{"formula": "SrLaZnRuO6", "sg": "No. 7", "xc": "r2SCAN meta-GGA", "rms atomic displacement of strontium per Cartesian direction at 0 K [Å]": 0.040, "rms atomic displacement of lanthanum per Cartesian direction at 0 K [Å]": 0.035, "rms atomic displacement of zinc per Cartesian direction at 0 K [Å]": 0.041, "rms atomic displacement of ruthenium per Cartesian direction at 0 K [Å]": 0.030, "rms atomic displacement of oxygen per Cartesian direction at 0 K [Å]": 0.059}
{"formula": "La2SiO4Te", "sg": "Pbcm", "xc": "r2SCAN meta-GGA", "La phonon band center [1/cm]": 122, "Si phonon band center [1/cm]": 570, "O phonon band center [1/cm]": 451, "Te phonon band center [1/cm]": 101}
{"formula": "MnAlO(PO4)", "sg": "No. 14", "case": "at 300 K", "xc": "r2SCAN+U", "100 × F_cubic/F_harmonic at classical thermal displacements": 13, "percentage of the inverse lifetime of heat-carrying phonons due to four-phonon collisions": 13, "percentage of κ_lat carried by phonon coherences": 8}
{"formula": "Li2Ga2GeS6", "sg": "No. 43", "xc": "r2SCAN meta-GGA", "mean energy of the longitudinal polar phonons [meV]": 38}
{"formula": "ferroferric oxide", "sg": "No. 63", "xc": "r2SCAN+U", "remark": "without LO-TO splitting", "ω_max(Γ) [1/cm]": 617, "experimental value": "Fe3O4 (cubic inverse spinel, Fd-3m): highest zone-centre phonon 668 cm⁻¹ (single crystal, Raman spectroscopy)"}
{"formula": "rock-salt terbium monosulfide", "xc": "r2SCAN meta-GGA", "vibrational free energy F_vib at T = 50 K [meV per atom]": 33, "vibrational free energy F_vib at T = 100 K [meV per atom]": 29, "vibrational free energy F_vib at T = 200 K [meV per atom]": 10, "vibrational free energy F_vib at T = 298 K [meV per atom]": -20, "vibrational free energy F_vib at T = 600 K [meV per atom]": -154, "vibrational free energy F_vib at T = 1000 K [meV per atom]": -391}
{"formula": "Y4SnTe4", "sg": "No. 12", "case": "at 600 K", "xc": "r2SCAN+rVV10", "upper cut-off frequency enclosing 50% of the integrated spectral thermal conductivity κ(ω) [1/cm]": 41, "upper cut-off frequency enclosing 90% of the integrated spectral thermal conductivity κ(ω) [1/cm]": 101}
{"formula": "HoPtAl", "sg": "No. 62", "xc": "r2SCAN meta-GGA", "superconducting gap Δ neglecting 4f magnetic moments [meV]": 0.016, "superconducting penetration depth λ_L (4f moments omitted) [nm]": 63, "coherence length ξ neglecting 4f moments [nm]": 4500, "electronic specific heat coefficient γ including electron-phonon enhancement [mJ/(K² mol of formula units)]": 4.1, "Fermi-level density of states g(E_F) summed over spin [per eV per atom]": 0.42, "ω_p [eV]": 3.7}
{"formula": "Y2Ag2Te3Se", "sg": "No. 8", "case": "electrons", "xc": "HSE06 + SOC", "S at carrier concentration 1e+18 cm⁻³ and T = 300 K [μV K⁻¹]": -500, "S at carrier concentration 1e+19 cm⁻³ and T = 300 K [μV K⁻¹]": -302, "S at carrier concentration 1e+20 cm⁻³ and T = 300 K [μV K⁻¹]": -117, "S at carrier concentration 1e+21 cm⁻³ and T = 300 K [μV K⁻¹]": -39}
{"formula": "LaAgZnAs2", "sg": "No. 156", "xc": "HSE06 + SOC", "equilibrium electron-hole pair density of the undoped crystal at 600 K [cm^-3]": 3.5e+16, "equilibrium electron-hole pair density of the undoped crystal at 900 K [cm^-3]": 8.4e+17}
{"formula": "zinc tetraphosphide", "sg": "No. 92", "xc": "r2SCAN meta-GGA", "computed smallest direct gap [eV]": 1.20}
{"formula": "Ti(SeO3)2", "sg": "No. 14", "case": "holes", "xc": "HSE06 + SOC", "largest ratio of power factor to scattering time at 300 K [×10¹⁰ W/(m K² s)]": 23, "largest ratio of power factor to scattering time at 600 K [×10¹⁰ W/(m K² s)]": 38, "largest ratio of power factor to scattering time at 900 K [×10¹⁰ W/(m K² s)]": 42}
{"formula": "K4OBr2", "sg": "I4/mmm", "xc": "r2SCAN + SOC", "a-axis electrical conductivity per relaxation time σ/τ of the undoped material at 900 K [×10¹⁸ per Ω m s]": 0.0023, "undoped conductivity σ along lattice vector c divided by scattering time τ at 900 K [×10¹⁸ per Ω m s]": 0.0015}
{"formula": "BaYAgS3", "sg": "No. 63", "xc": "r2SCAN meta-GGA", "remark": "without LO-TO splitting", "ω_max(Γ) [1/cm]": 289}
{"formula": "colquiriite-type LiCaNiF6", "case": "at 300 K", "xc": "r2SCAN+U", "100 × F_cubic/F_harmonic at classical thermal displacements": 21, "percentage of the inverse lifetime of heat-carrying phonons due to four-phonon collisions": 8, "percentage of κ_lat carried by phonon coherences": 19}
{"formula": "LuCrO3", "sg": "Pnma", "xc": "r2SCAN+U", "rms displacement u_rms of O along [100] at T = 298 K [Å]": 0.068, "rms displacement of O along the b axis at 298 K [Å]": 0.073, "root mean square atomic displacement (O, ∥ c, 298 K) [Å]": 0.070}